compound  symmetry  theory  static dielectric constant  measured
monoclinic KNbS5  P2_1/c, no. 14  r2SCANh  9.2  -
Er3Al5O12  Ia-3d  r2SCANh  11.0  -
LuWO4  P-1  r2SCAN+U  23.0  -
chalcopyrite CdSnP2  I-42d  HSEsol  12.2  static permittivity = 11.8 (chalcopyrite)
orthorhombic CsCuO  Cmcm, no. 63  r²SCAN  9.7  -
orthorhombic Ca5Al6O14  Cmc2_1, no. 36  r2SCAN0  9.0  -
tetragonal Ba4Mo3O10  I4/mmm, no. 139  r2SCAN+U, with PBEsol+U's ε∞  21.8  -
Zn4SeS3  Pmn21  HSEsol  8.3  -
Zn2SiO4  Pbca  r2SCANh  7.8  Zn2SiO4 (willemite, R-3): static permittivity = 6.6 (ceramic, at microwave frequency)
Mg2CdO3  P-3m1  HSE06  13.5  -
GeO2  I-43m  r²SCAN  4.0  GeO2 (P42/mnm): static permittivity = 14.5 (single crystal, in the basal plane, infrared reflectance)
cubic Cu3TaTe4  P-43m, no. 215  HSEsol  8.1  -